Simulation summary

Within VASP (mBJ), 7 um of 2H-SiC at a doping level of 1E16/cm3 is found to have a breakdown voltage of 882 V and a holes' ionisation threshold of 4.67 eV.
Within HSE06+D3, TiS2Cl2 in C2/m is found to have a net magnetic moment of 0.00 μB/atom.
Within DFT (r2SCAN), monoclinic La6ThO12 in C2/m is found to have a density of 6.99 g/cm³, an energy above competing phases of 21 meV/atom and a cohesive energy of 6.92 eV/atom.
Within r2SCAN+rVV10, the (001) surface of RhSbF8 in C2/m is found to have a surface energy of 0.16 J/m2.
the silicon (111) surface at +0.5% applied strain with CH3 grafted on two-thirds of the sites and SiH3 on the rest was studied in DFT (PBEsol) (remark: counted from the hydrogen-terminated face), where its added surface stress equals -0.440 N/m.
a (001)-oriented tetragonal PtLuBa surface in P4/nmm was studied in r2SCAN+rVV10, where its surface energy equals 0.39 J/m2.
epsilon-Ti2N in P42/mnm was studied in DFT (r2SCAN), where its formation energy equals -1.46 eV/atom. Measurements on it find a formation enthalpy of -397.4 kJ/mol (handbook value quoted as experimental).
Within DFT (PBEsol), ScPt2Si2 in C2/m is found to have a net magnetic moment of 0.00 μB/atom.
magnesium-doped CuAlO2 with a dopant concentration of 10^19.3 cm⁻³, annealed at 410 °C after growth at 500 °C, an anion share of 0.62, a copper share of 1 and a hydrogen partial pressure of 10^−1 bar was studied in our DFT code (r2SCAN) (remark: hydrogen from H2 or its compound with the anion, whichever gives it the lower chemical potential), where its supersaturation equals -0.723 eV.
rhombohedral ordered Na0.5Li0.5F in R-3m was studied in DFT (r2SCAN), where its volume equals 10.0 Å³/atom.
Mn3InC in Pm-3m was studied in DFT (r2SCAN) (remark: the magnetic order is undecided), where its largest atomic moment equals 3.19 μB, its magnetisation equals 0.00 T, its size of the spin polarisation at Fermi level equals 0.0 % and its lead of parallel spins over the best other order equals -1 meV per magnetic atom.
Within VASP (PBEsol, Makov-Payne), three-coordinate fluorine with a neighboring tin atom in HfO2 at a relative chemical potential Δμ(O) of −2 eV is found to have a depth of the first electron of 0.872 eV, a relaxation energy of the first electron of 1.07 eV, an optical depth of the first electron of 1.94 eV, a correlation energy U of -0.254 eV and a binding energy of 0.0368 eV.
Within DFT (r2SCAN), cubic AlIr2Li in Fm-3m is found to have a density of 13.68 g/cm³, a cohesive energy of 5.44 eV/atom and a states at Fermi level of 0.675 per eV per atom.
Within DFT (PBE), a (103)-oriented beta-MoGe2 surface is found to have a work function of 4.40 eV.
orthorhombic AlThCN in Cmcm was studied in r2SCAN+rVV10, where its formation energy equals -1.06 eV/atom.
Ru3OsSi2 in P4/mmm was studied in DFT (r2SCAN), where its volume equals 12.8 Å³/atom.
trigonal CsSbO3 in P-31c was studied in rev-vdW-DF2, where its formation energy equals -1.64 eV/atom.
Within r2SCAN+rVV10, rhombohedral YNaTe2 in R-3m is found to have a density of 4.87 g/cm³, an energy above competing phases of -111 meV/atom and a cohesive energy of 4.19 eV/atom.
Within an estimate of Eu²⁺'s light (r2SCAN+U ΔSCF and a learned potential's force constants), monoclinic AlK3O3 in C2/m is found to have an estimated Stokes shift of Eu²⁺ of 0.29 eV and an estimated width of Eu²⁺'s emission band at 300 K of 224 meV.
Zr in OFF-type silica with 2 Ge was studied in our DFT code (PBE-D3), where its binding of CH3CN equals 94.6 kJ/mol, its density equals 1.71 g/cm³ and its largest sphere that passes equals 5.9 Å.
Within DFT (r2SCAN), AgAlTi2O6 in R-3 is found to have a net magnetic moment of 0.00 μB/atom.
trigonal Pb3Rh2 in P-3m1 was studied in r2SCAN+rVV10, where its density equals 12.71 g/cm³, its cohesive energy equals 4.23 eV/atom and its states at Fermi level equals 0.577 per eV per atom.
Within DFT (r2SCAN), KVO2(OH)2 in Fdd2 is found to have an electronic permittivity by r2SCAN of 2.57.
Within r2SCAN+rVV10, Sr3Sn4Se7 in P1 is found to have a volume of 29.0 Å³/atom.
orthorhombic MoNaKO4 in Cmcm was studied in G0W0 with spin-orbit coupling, where its theoretical band gap equals 7.76 eV.
tetragonal AcBi2O4I in P4/mmm was studied in r2SCAN+D4, where its net magnetic moment equals 0.00 μB/atom.
Within DFT (PBE), the (100) surface of pyrite-type NiS2 in Pa-3 (no spin) is found to have a work function of 4.97 eV.
Pb2ScSbO6 in Fm-3m was studied in DFT (r2SCAN), where its density equals 8.43 g/cm³, its energy above competing phases equals 34 meV/atom and its cohesive energy equals 4.94 eV/atom.
Within DFT (r2SCAN), sulvanite NbCu3Se4 is found to have a theoretical band gap of 1.54 eV. Experimentally, NbCu3Se4 (P-43m) has a band gap of 2.14 eV (powder, optical absorption).
monoclinic BeB10C4 in C2 was studied in DFT (r2SCAN), where its volume equals 7.0 Å³/atom.
Within VASP (PBEsol), GaN with 26% AlN, doped with 10^15 cm⁻³ Mg, grown at 800 °C with anion share 1 and 10^0 bar of hydrogen, annealed at 800 °C (remark: hydrogen from H2 or its compound with the anion, whichever gives it the lower chemical potential) is found to have an acceptor level of 0.227 eV.
Rb3Cd2Cl7 in I4/mmm was studied in r2SCAN+rVV10, where its volume equals 29.4 Å³/atom.